PBEsol predicts that rhombohedral HgZnS2 (R3m, rhombohedral) has a volume per atom of 22 Å³/atom.
HSE06+D3(BJ)-ATM gives Ba2SnTiO6 (Amm2) a theoretical direct gap E_g,dir of 4.311 eV.
PBEsol predicts that orthorhombic Pb2BiNbO6 (Pmm2, orthorhombic) (at 4 gigapascals) (remark: doubtful) has a hole eff. mass (directional harmonic avg.) of 1.370 mₑ.
PBEsol gives tetragonal NaMnSb (P4/nmm, tetragonal) (uniaxial strain ε = -2% along [110]) a volume per atom of 23 Å³/atom.
r²SCAN gives tetragonal KLaRu2Se6 (P4/mmm, tetragonal) a net spin moment of 0.4 Bohr magnetons per atom.
PBEsol gives TiIr3O8 (C2/m) a N(E) within ~0.4 eV of E_F of 0.410 states/eV per atom.
r2SCAN+rVV10 gives trigonal Al2NP (P-3m1, trigonal) a lattice parameter a of 2.977 Å, a lattice parameter c of 6.050 Å, a calculated density of 3.539 g/cc and an average distance from each atom to its closest neighbor of 2.198 Å.
r²SCAN gives rhombohedral Y2ScGaN4 (R-3m, rhombohedral) (uniaxial strain ε = -3% along [1-100]) a theoretical direct gap E_g,dir of 1.735 eV.
PBE+D4 predicts that ZnSiN2 (R3m) has a C13 of 90.88 GPa, a C33 of 368.1 GPa and a C44 of 74.76 GPa.
PBE+D3(BJ) predicts that trigonal HfTe2 (P-3m1, trigonal) (uniaxial strain ε = +2.4% along [0001]) has a N(E) within ~0.2 eV of E_F of 0.300 states/eV per atom, an average Fermi velocity of 5.161 10⁵ m/s, an E_strain of 2.334 meV/atom and a uniaxial normal stress (compression negative) of 1.002 GPa.
PBEsol predicts that rhombohedral InGaO3 (R32, rhombohedral) ((10-10)-plane biaxial strain: +3%, cell clamped out of plane) (remark: doubtful) has an E_strain of 23.02 meV/atom.
PBEsol gives rhombohedral InAlSe3 (R-3, rhombohedral) a Voigt–Reuss–Hill shear modulus of 25.19 GPa, a modulus of elasticity (Hill average) of 67.60 GPa, a C11 of 117.6 GPa, a C12 of 59.93 GPa, a C13 of 43.53 GPa and a C33 of 113.4 GPa.
PET-OMat-S (machine-learned potential) gives trigonal GeSi3 (P3m1, trigonal) (biaxially strained by -1.2% in the (0001) plane) an E_strain of 3.843 meV/atom and an average of the two in-plane principal stresses (tension taken as positive) of -2.500 GPa.
PBE gives orthorhombic Ca3CdF8 (Cmmm, orthorhombic) a volume per atom of 14 Å³/atom.
PET-MAD-S 1.6 (machine-learned potential) predicts that Sc3GaP4 (Cm) has a volume per atom of 25 Å³/atom.
PBEsol predicts that rhombohedral In2Sc3N5 (R-3m, rhombohedral) has a theoretical direct gap E_g,dir of 1.154 eV.
LDA predicts that InScZnO4 (R3m) (+1% uniaxial strain along [11-20]) has a conduction-band effective mass of 0.26 mₑ.
r2SCANh predicts that monoclinic MgHg3Se4 (Pm, monoclinic) has a theoretical energy gap of 0.6 eV.
PBE gives orthorhombic CsPbF2I (Pmmm, orthorhombic) (remark: doubtful) a hole eff. mass (directional harmonic avg.) of 1.918 mₑ.
r²SCAN predicts that trigonal LaScO3 (P3m1, trigonal) (at 4.5 gigapascals) has a volume per atom of 13 Å³/atom. Experiment gives LaScO3 (Pnma) at ambient pressure a volume of 13.31 Å³/atom (diffraction).
SevenNet-l3i5 (machine-learned potential) gives RuCoAg2 (Fm-3m) a C11 of 117.4 GPa, a C12 of 175.2 GPa and a C44 of 102.1 GPa.
PBE gives rhombohedral Hf2ZrTi2N5 (R-3m, rhombohedral) (uniaxial strain ε = +0.75% along [0001]) a theoretical energy gap of 0.0 eV.
GFN1-xTB (tight binding) predicts that monoclinic NbWS4 (Cm, monoclinic) (uniaxial strain ε = +0.8% along [001]) has a N(E) within ~0.2 eV of E_F of 0.715 states/eV per atom, an E_strain of 0.439 meV/atom and a uniaxial normal stress (compression negative) of 1.101 GPa.
PBE gives tetragonal NaLiI6O16 (P-4, tetragonal) (biaxially strained by -0.8% in the (100) plane) (remark: doubtful: the cells may differ in a second way, such as a distortion that only some of them made, so their differences needn't come from the stated change) a volume per atom of 17 Å³/atom.
HSE06@PBE predicts that AgHgAsS3 (Cc) (+0.5% biaxial strain in the (001) plane) has a theoretical direct gap E_g,dir of 2.216 eV. In the lab, unstrained AgHgAsS3 (Cc) shows a band gap of 1.9 eV (powder).
r²SCAN gives C15 ThIr2 an E_form of -0.9 eV per atom. In the lab, it shows a formation enthalpy of -0.8084 eV/atom (high-temperature direct synthesis calorimetry).
MACE-MPA-0 (machine-learned potential) predicts that SnGe3O8 (C2/m) has a volume per atom of 10 Å³/atom.
SevenNet-0 (machine-learned potential) gives MoFeB2 (I41md) an E_form of -0.5 eV per atom.
SCAN gives cubic HfNi5 (F-43m, cubic) (uniaxial strain ε = +3% along [110]) a N(E) within ~0.2 eV of E_F of 0.675 states/eV per atom.
PBE gives tetragonal BaSrHf2O6 (P4/mmm, tetragonal) (uniaxial strain ε = -1% along [010]) a volume per atom of 14 Å³/atom.
PBE predicts that trigonal Y3Ti2AlO9 (P-3m1, trigonal) (constrained to the La3Ti2AlO9 lattice) has a net spin moment of 0.1 Bohr magnetons per atom.
r2SCAN+D3(BJ) gives trigonal HfTiSe4 (P-3m1, trigonal) (uniaxial strain ε = +1% along [11-20]) a lattice parameter a of 3.656 Å, a lattice parameter c of 12.18 Å, a calculated density of 6.349 g/cc, an average distance from each atom to its closest neighbor of 2.605 Å, a shortest Se–neighbor distance in the first coordination shell of 2.569 Å and a longest Se–neighbour distance in the first coordination sphere of 2.648 Å.